Simulation summary

crystal	symmetry	system	expt.	method	remark	theoretical Eg [eV]
monoclinic YScN₂	C2/m	(010) surface, 5.0 Å thick film	-	HSEsol	doubtful: the step to a band edge, which was taken from another method's bands, may not hold here	0.93
MgGeN2	R-3m	(10-10) surface, 4.3 Å film	MgGeN2 (Pna21): band gap 4.28 eV (film, optical transmittance)	HSE03	-	0.00